Simulation summary

Calculations on a sheet of BiSc3Se2TeS3 with MACE-MPA-0 (machine-learned potential) yield a formation energy of -1.34 eV/atom.
With PBEsol, we obtain for Li$_2$Sr$_2$CTe (Pmn2$_1$) a formation energy of -0.30 eV/atom.
With r²SCAN, we obtain for Nb$_2$S$_5$ (Pmmn) (remark: doubtful: it includes the strain energy of another functional's geometry) a formation energy of -0.78 eV/atom.
Calculations on a freestanding sheet of Ge$_8$S$_2$Te$_5$Se with LDA (remark: doubtful: it includes the strain energy of another functional's geometry) yield a formation energy of -0.02 eV/atom.
Calculations on ordered AlTe$_{0.5}$Se$_{0.5}$ (R3m) with MACE-MPA-0+D3(BJ) (machine-learned potential) yield a formation energy of -0.45 eV/atom.
Calculations on In$_2$GaAlO$_6$ (R3) with TPSS (remark: doubtful: it includes the strain energy of another functional's geometry) yield a formation energy of -2.03 eV/atom.
With PBE, we obtain for ordered InAs$_{0.5}$Sb$_{0.5}$ (P3m1) a formation energy of -0.15 eV/atom.
With r²SCAN, we obtain for ruthenium disulfide (Pnnm) a formation energy of -0.70 eV/atom. When RuS2 (Pa-3) is measured, the formation enthalpy is -206 kJ/mol.
Calculations on CoAuSi$_2$ (Pmn2$_1$) with PW91 yield a formation energy of -0.06 eV/atom.
With rev-vdW-DF2, we obtain for Zn$_3$SiSe (P3m1) a formation energy of 0.04 eV/atom.
With PET-OMat-S (machine-learned potential), we obtain for a freestanding sheet of NbBiCl (P3m1) (thickness 1 layer) (remark: doubtful: it includes the strain energy of another functional's geometry) a formation energy of -0.51 eV/atom.
Calculations on potassium monofluorophosphate (Pnma) with LDA (remark: doubtful: it includes the strain energy of another functional's geometry) yield a formation energy of -2.68 eV/atom.
With RPBE, we obtain for ordered Hf$_{0.5}$Zr$_{0.5}$O$_2$ (P2$_1$/m) (remark: doubtful: it includes the strain energy of another functional's geometry) a formation energy of -3.24 eV/atom.
With SevenNet-0 (machine-learned potential), we obtain for Pb4TeS2Se (Pmmm) a formation energy of -0.48 eV/atom.
Calculations on HfTa$_2$Nb$_2$C$_5$ (Imm2) with PW91 yield a formation energy of -0.77 eV/atom.
Calculations on Fe2P-type Pd$_2$Ge with PBEsol yield a formation energy of -0.58 eV/atom.
Calculations on PtNiGe$_2$ (Pmc2$_1$) with r²SCAN (remark: doubtful: it includes the strain energy of another functional's geometry) yield a formation energy of -0.37 eV/atom.
Calculations on a freestanding sheet of ε-gallium selenide (thickness 1 layer) with PET-OMat-S+D3(BJ) (machine-learned potential) yield a formation energy of -0.50 eV/atom.
Calculations on GaAl$_2$P$_3$ (Imm2) with LDA yield a formation energy of -0.53 eV/atom.
Calculations on MoAs2 (C2/m) with MACE-MPA-0 (machine-learned potential) yield a formation energy of -0.27 eV/atom.
Calculations on AlB2-type titanium diboride with PBEsol yield a formation energy of -1.13 eV/atom. In the lab, it shows a formation enthalpy of -323.8 kJ/mol (298 K).
With SevenNet-l3i5 (machine-learned potential), we obtain for Al2InGaO6 (R3) a formation energy of -2.31 eV/atom.
Calculations on SrCdZnAs$_2$ (P3m1) with PBEsol yield a formation energy of -0.61 eV/atom.
Calculations on B2 IrAl (Pm$\bar{3}$m) with PBE (remark: doubtful: it includes the strain energy of another functional's geometry) yield a formation energy of -0.92 eV/atom. In experiments on it, the formation enthalpy is -185 kJ/mol (give or take 0.018, by direct synthesis calorimetry).